Calculated properties

When tetragonal Pt3In5 in I4/mmm, tetragonal is calculated with DFT-r2SCAN, the G is 32 GPa and the elastic modulus is 87 GPa.

When orthorhombic Hf3Zr3Ni2 in Amm2, orthorhombic is calculated with DFT-r2SCAN, the bulk modulus K is 115 GPa.

We ran DFT-r2SCAN on the (112) surface of SrPd2As2 in P4/mmm and found that its work function Φ is 3.69 eV.

We ran r2SCAN+rVV10 on the (100) surface of CoTe3 in P21/c (no spin) and found that its work function Φ is 5.27 eV.

When monoclinic HfZrSe4 in P2/m, monoclinic is calculated with rev-vdW-DF2, the volume per atom is 25.0 Å^3/atom.

When tetragonal lithium perrhenate in I41/acd, tetragonal is calculated with DFT-r2SCAN, the net magnetic moment μ is 0.00 μB/atom.

We ran the study of a magnetic slab (r2SCAN) on full-Heusler Co2TiSi and found that its surface enhancement of the magnetic moment of the most magnetic element is -0.38 μB.

When rhombohedral Cd14AuScZr2Ti14O48 in R3, rhombohedral is calculated with DFT-r2SCAN, the volume per atom is 12.0 Å^3/atom.

When Re5RuN2 in Pmc21 is calculated with DFT-r2SCAN, the mass per unit volume is 18.22 g cm⁻³, the energy relative to competing phases is 25 meV per atom, the energy of cohesion is 6.77 eV/atom and the DOS at the Fermi level is 0.41 per eV per atom.

When orthorhombic MgRe2N4 in Cmc21, orthorhombic is calculated with DFT-r2SCAN, the mass per unit volume is 9.72 g cm⁻³, the energy relative to competing phases is 33 meV per atom and the energy of cohesion is 5.65 eV/atom.

When the tetragonal silicon diselenide(112) surface in I-42d, tetragonal is calculated with r2SCAN+rVV10, the surface energy γ is 0.72 J/m2.

When triclinic In15IrV15AsO64 in P1, triclinic is calculated with DFT-HSE06, the calculated electronic band gap is 1.91 eV.

We ran r2SCAN+rVV10 on rhombohedral arsenic tritelluride in R-3c, rhombohedral (no spin) and found that its ΔH_f is 0.02 eV/atom. Experiment gives As2Te3 (monoclinic, C2/m) a formation enthalpy of -37.7 kJ/mol (298.15 K).

We ran DFT-r2SCAN on monoclinic cesium aluminate in C2/c, monoclinic and found that its net magnetic moment μ is 0.00 μB/atom.

We ran DFT-r2SCAN on rhombohedral Y2Hf2N3F2 in R-3m, rhombohedral and found that its calculated electronic band gap is 0.00 eV.

We ran DFT-r2SCAN on rhombohedral Bi6UO12 in R-3, rhombohedral and found that its net magnetic moment μ is 0.00 μB/atom.

We ran r2SCAN+rVV10 on MnIn31As31Se in R3m and found that its site magnetic moment (max.) is 4.20 μB, its magnetic polarization J is 0.00 T and its energy advantage of parallel spin alignment over the best alternative arrangement is -2 meV per magnetic atom.

We ran DFT-r2SCAN on defect chalcopyrite CdAl2Se4 in I-4 and found that its calculated electronic band gap is 2.65 eV. Measurements on it find a band gap of 3.08 eV (13 K, optical energy gap).

When orthorhombic Sr2PtO4 in Pbam, orthorhombic is calculated with DFT-r2SCAN, the volume per atom is 14.3 Å^3/atom.

When the monoclinic BeGaB3O7(13-1) surface in C2/m, monoclinic is calculated with DFT-r2SCAN, the surface energy γ is 1.27 J/m2.

We ran DFT-r2SCAN on tetragonal Er2Pt9Ga3 in I4/mmm, tetragonal (remark: 4f moments left out) and found that its net magnetic moment μ is 0.00 μB/atom.

We ran r2SCANh on monoclinic Sr2SnGe3(PO4)6 in Cc, monoclinic and found that its net magnetic moment μ is 0.00 μB/atom.

When hexagonal Ti2Ta3Re3N12 in P-62m, hexagonal is calculated with DFT-r2SCAN (remark: the magnetic order is undecided), the site magnetic moment (max.) is 0.10 μB, the magnetic polarization J is 0.06 T and the magnitude of the spin polarisation of the Fermi-level density of states is 42 %.

When hexagonal Cu2SiO3 in P6/mmm, hexagonal is calculated with DFT-HSE06, the net magnetic moment μ is 0.00 μB/atom.